Calculated properties

crystal  space group  system  method  remark  result  experiment
ScYPt₂  P4/mmm  -  HSE06 hybrid DFT  -  formation energy -1.35 eV per atom  -
Zr₂CN  P3m1  -  DFT (PBEsol)  -  resistivity ρ at 300 K 17.1 uOhm cm  -
NiAl  P6/mmm  -  DFT-LDA  -  near-Fermi-level density of states (DOS, window half-width ≈ 0.2 eV) 0.381 states/eV per atom  -
Mn2InSbO6  R3  -  PET-OMat-S (machine-learned potential)  not the ground state  isotropic shear modulus μ (Hill approximation) 61.59 GPa; polycrystalline Young's modulus (Hill) 162.0 GPa; second-order elastic constant C11 252.4 GPa; second-order elastic constant C12 124.0 GPa; second-order elastic constant C13 95.60 GPa; second-order elastic constant C33 195.3 GPa  -
LiTiRhSi  F-43m  -  DFT-LDA  -  bulk modulus K 178 GPa  -
Ti5VNiPd  Pmm2  +1.5% biaxial strain in the (100) plane  DFT (PBEsol)  -  near-Fermi-level density of states (DOS, window half-width ≈ 0.2 eV) 1.138 states/eV per atom; energy difference ΔE with respect to the unstrained lattice 5.745 meV atom⁻¹; mean in-plane normal stress in the tension-positive convention 4.089 GPa  -
Ti₂TaW₂N₅  P3m1  -  DFT-LDA  -  near-Fermi-level density of states (DOS, window half-width ≈ 0.2 eV) 0.388 states/eV per atom  -
Ta2NbCN2  Cm  -  DFT (PBEsol)  -  formation energy -1.00 eV per atom  -
Cu₂MnTiS₂Se₂  Fmm2  -  PET-OMat-S+D3(BJ) (machine-learned potential)  not the ground state  formation energy -0.63 eV per atom  -
Cd2MgZn3Se6  P1  -  r²SCAN+D3(BJ)  -  volume per atom 24.8 Å^3/atom  -
V2Cu  Fmmm  -  r²SCAN+SOC  -  near-Fermi-level density of states (DOS, window half-width ≈ 0.2 eV) 0.748 states/eV per atom; ⟨v_F⟩ 3.577 10⁵ m/s  -
ordered AlP₀.₅As₀.₅  C2/m  -  r2SCAN meta-GGA  -  directional harmonic mean hole mass ⟨1/m_h*⟩⁻¹ 0.219 m_e  -
ordered Sn₀.₅Si₀.₅O₂  P2/c  -  HSE06 hybrid DFT  -  calculated minimum direct energy gap 4.678 eV  -
CsLiPtF₆  P312  -  DFT (PBEsol)  -  second-order elastic constant C33 46.80 GPa; second-order elastic constant C44 11.43 GPa; ν_VRH 0.318; polycrystalline longitudinal sound velocity 2.867 km s⁻¹; S-wave velocity of the polycrystalline material 1.481 km s⁻¹; Debye temperature from elastic constants 189.0 K  -
Au₂CuSbSe₄  I4̄2m  -  DFT (PBEsol)  without LO-TO splitting  highest optical phonon frequency at Γ 199 cm^-1  -
BaPbWO6  P312  at 6 GPa  DFT (PBEsol)  -  mean high-frequency relative permittivity 5.221; n_∞ (orientational average) 2.285  -
Na3Bi2SbTe6  C2/m  -  PET-MAD-S 1.6 (machine-learned potential)  -  isotropic shear modulus μ (Hill approximation) 17.34 GPa; polycrystalline Young's modulus (Hill) 43.35 GPa; frequency of the highest optical mode at Γ in the computed cell 144.3 cm^-1; enthalpy of mixing ΔH_mix from the R3̄m end members NaBiTe₂ and NaSbTe₂ 0.161 meV atom⁻¹; ν_VRH 0.250; polycrystalline longitudinal sound velocity 2.989 km s⁻¹  -
LaAgSi  I4₁md  biaxial ε_∥ = +2.4%, (001) plane  DFT-LDA  -  near-Fermi-level density of states (DOS, window half-width ≈ 0.2 eV) 0.801 states/eV per atom; energy difference ΔE with respect to the unstrained lattice 9.651 meV atom⁻¹; mean in-plane normal stress in the tension-positive convention 2.729 GPa  -
InAlPAs  Pmm2  under uniaxial strain of +0.75% in the [001] direction  DFT (PBEsol)  -  volume per atom 24.1 Å^3/atom  -
MoRu₃  Pmmn  -  r2SCAN meta-GGA  -  resistivity ρ at 300 K 22.4 uOhm cm  -
NbVAu₂Al₂  C2/m  -  r²SCAN+D3(BJ)-ATM  -  volume per atom 16.0 Å^3/atom  -
ZrTiGe₂O₈  C222  -  GAM  -  calculated minimum direct energy gap 2.691 eV  -
NiF₃  Pm3̄m  -  r²SCAN+rVV10  -  volume per atom 12.5 Å^3/atom  -
TiAl3-type VPt₃  -  under uniaxial strain of +1.5% in the [110] direction  PET-OMat-S (machine-learned potential)  -  min. optical phonon freq. at Γ (imag. as negative) 102.5 cm^-1  -
MgCd₂Zn₂S₅  Imm2  biaxial ε_∥ = -1%, (001) plane  DFT (PBEsol)  -  min. optical phonon freq. at Γ (imag. as negative) 41.62 cm^-1  -
α-GaN  -  under uniaxial strain of +2.4% in the [11̄00] direction  PBEsol+D3  -  volume per atom 11.5 Å^3/atom  unstrained GaN (P63mc): volume = 11.52 Å³/atom (diffraction)
PbTe  P6₃/mmc  under uniaxial strain of -0.8% in the [112̄0] direction  HSE06 hybrid DFT  -  min. optical phonon freq. at Γ (imag. as negative) -29.62 cm^-1  -
SnSi₂  Imma  biaxial ε_∥ = -0.75%, (001) plane  DFT (PBEsol)  -  volume per atom 23.8 Å^3/atom  -
SrAg6F8  R-3  -1.5% uniaxial strain along [1-100]  RS-DDH  -  calculated minimum direct energy gap 3.425 eV  -
Nb2Si  I4/mcm  -  SevenNet-l3i5 (machine-learned potential)  without LO-TO splitting  highest optical phonon frequency at Γ 349 cm^-1  -
BiInO₂S  P4mm  -  r²SCAN+D3(BJ)  doubtful  directional harmonic mean hole mass ⟨1/m_h*⟩⁻¹ 1.099 m_e  -
Ga3NSb2  Pmm2  on the lattice of Ga3NAs2  DFT (PBEsol)  -  near-Fermi-level density of states (DOS, window half-width ≈ 0.4 eV) 0.212 states/eV per atom  -